Computed values

* SC16 gallium arsenide (Pa-3): DFT-r2SCAN volume 21.1 Å³ per atom; vs experiment: GaAs (F-43m): volume = 22.59 Å³/atom (diffraction)
* Sn3As2 (tin arsenide) (R-3m), ISPIN = 1: r2SCAN+rVV10 volume 25.9 Å³ per atom
* ScTaF8 (P-1): r2SCAN+rVV10 volume 11.6 Å³ per atom
* Mg5Rh6Sb (Immm): DFT-r2SCAN volume 15.0 Å³ per atom
* LaSc2N3 (lanthanum scandium nitride) (Imm2): DFT-r2SCAN volume 14.2 Å³ per atom
* Co3Ni (Pm-3m): DFT-r2SCAN volume 10.7 Å³ per atom
* Al4SiC2 (P21/c): DFT-r2SCAN volume 13.2 Å³ per atom
* Fe4PS3 (P4mm): DFT-r2SCAN volume 19.3 Å³ per atom
* BiSnGeO5 (P21): r2SCAN+rVV10 volume 14.6 Å³ per atom
* Ir4Ge3 (P21/m), no spin: DFT-r2SCAN volume 15.6 Å³ per atom
* MgIrAs2Se6 (Pca21): r2SCAN+rVV10 volume 21.4 Å³ per atom
* YSbSe4 (C2/m): r2SCAN+rVV10 volume 27.0 Å³ per atom
* Mg2TaN3 (magnesium tantalum nitride) (Immm): B3LYP volume 10.4 Å³ per atom
* BaHg3Sc2Os2O12 (Pn-3): r2SCAN+rVV10 volume 12.4 Å³ per atom
* Ba-La-Ir compound BaLa5Ir3 (C2/m): DFT-r2SCAN volume 35.4 Å³ per atom
* InBS3 (C2/c): r2SCAN+rVV10 volume 19.3 Å³ per atom
* MgBeS2 (Pmn21): r2SCAN+rVV10 volume 16.0 Å³ per atom
* Li3NbTe4 (lithium niobium telluride) (P-43m): DFT-r2SCAN volume 36.5 Å³ per atom
* Co2N (P-4m2): DFT-r2SCAN volume 10.0 Å³ per atom; vs experiment: Co2N (Pnnm): volume = 9.52 Å³/atom (diffraction)
* Ca4SnO5 (calcium tin oxide) (P21/m): DFT-r2SCAN volume 14.5 Å³ per atom
* Mn2AlGe2 (manganese aluminum germanide) (P4/mmm): DFT-r2SCAN volume 15.4 Å³ per atom
* PtSc2S4 (platinum scandium sulfide) (C2/c): r2SCAN+rVV10 volume 20.0 Å³ per atom
* In2MoO5 (indium molybdenum oxide) (Cc): DFT-r2SCAN volume 12.3 Å³ per atom
* CrMoO5 (P-1): r2SCAN+U volume 14.0 Å³ per atom